DFT (PBE) run on CrHfCN (No. 8), oxygen atom occupying a carbon lattice site, 1 out of 8 finished: lattice parameter a = 5.438 Å, b = 3.173 Å, lattice parameter c = 5.273 Å, doped-site bond distance d_avg, averaged over the 6 nearest neighbours = 2.300 Å, relative change in volume per atom = 0.048 %
DFT (PBE) run on AgCuIn4 (No. 97) finished: lattice parameter a = 6.775 Å, lattice parameter c = 5.727 Å
vdW-DF-cx run on Na2SeO4 (Fddd), (010) surface, 5.2 Å film (remark: doubtful: it includes the strain energy of another functional's geometry) finished: surface formation energy = 0.43 J m⁻²
PBE+D3(BJ) run on In4TeSe2S (Cm), sheet, 1 layer finished: formation energy = -0.38 eV/atom
DFT (r2SCAN) run on YBi2O4Cl (No. 123), cadmium atom occupying a bismuth lattice site, 25% Cd doping finished: lattice parameter a = 3.878 Å, lattice parameter c = 8.832 Å, relative change in volume per atom = -0.878 %
rev-vdW-DF2 run on GeSb2SeTe3 (No. 160) finished: formation energy = -0.13 eV/atom
DFT (PBEsol) run on NaSbSeTe (No. 160) (remark: without LO-TO splitting) finished: top zone-centre optical mode = 178 cm⁻¹
PET-OMAD-S (machine-learned potential) run on NbV2Si6 (No. 21) finished: formation energy = -0.59 eV/atom
MACE-MPA-0 (machine-learned potential) run on LaFeO3 (No. 221) finished: average volume per atom = 12.3 Å3/atom; vs measured: LaFeO3 (Pnma): volume = 12.14 Å³/atom (275 K, diffraction)
AM05 run on (0 1 0) ordered Mg0.25Zn0.75O surface (No. 38), thickness t = 7.8 Å finished: ionization potential = 5.28 eV
DFT (PBE) run on TaNbN2 (P-3m1), (10-10) surface, 7.6 Å film finished: surface formation energy = 2.10 J m⁻²
DFT (PBEsol) run on CuO (P42/mmc), (101) surface, 10.1 Å film finished: workfunction = 5.47 eV; vs measured: CuO (tenorite, C2/c): work function = 5.3 eV
r2SCAN+rVV10 run on Fe2TeSO8F2 (No. 5) finished: maximum local spin moment = 3.922 μ_B
DFT (r2SCAN) run on FeB-type TiSi (No. 62) finished: DOS within ~0.4 eV of E_F = 0.337 states/eV per atom
DFT (PBE) run on (10-10) GaNbC2 surface (No. 186), thickness t = 5.9 Å finished: electron affinity (EA) = 3.34 eV
DFT (PBEsol) run on (1 0 0) C49 TiSi2 surface, thickness t = 7.0 Å finished: DOS within ~0.2 eV of E_F = 0.602 states/eV per atom
PET-OMAD-S (machine-learned potential) run on NiAg (R-3m), (10-10) surface, 6.2 Å film finished: surface formation energy = 1.30 J m⁻²
SevenNet-l3i5 (machine-learned potential) run on YNbO4 (No. 13) finished: lowest optical-branch frequency at the BZ center (negative for an imaginary mode) = 123.0 cm⁻¹
DFT (PBEsol) run on In3GaN4 (P3m1), O substituting for N (site 4 of 4), 1 in 16 finished: lattice parameter a = 3.453 Å, lattice parameter c = 11.29 Å, doped-site bond distance d_avg, averaged over the 4 nearest neighbours = 2.199 Å, relative change in volume per atom = 0.581 %
DFT (PBEsol) run on MgCdZnO3 (No. 8), neutral cadmium vacancy (site 1 of 2), 36-atom supercell finished: theoretical maximum bandgap in the neighbourhood of the Fermi energy = 0.937 eV, theoretical energy of the lowest unoccupied state relative to the highest occupied state = 0.000 eV
rev-vdW-DF2 run on Sb3GaSeS3Te2 (No. 8), 2D sheet, 1L (remark: doubtful) finished: ionization potential = 5.80 eV
MACE-MPA-0+D3(BJ) (machine-learned potential) run on BiCl (C2/m), neutral Cl vacancy (site 2 of 2), 24-atom cell, Cl-rich finished: E_f = 2.45 eV
DFT (PBE) run on zinc-blende InSb (F-43m), Se substituting for Sb, 1 in 16 (remark: doubtful) finished: substitutional energy = -0.53 eV
DFT (PBEsol) run on In2AlAs2Sb (No. 156) finished: lowest optical-branch frequency at the BZ center (negative for an imaginary mode) = 29.28 cm⁻¹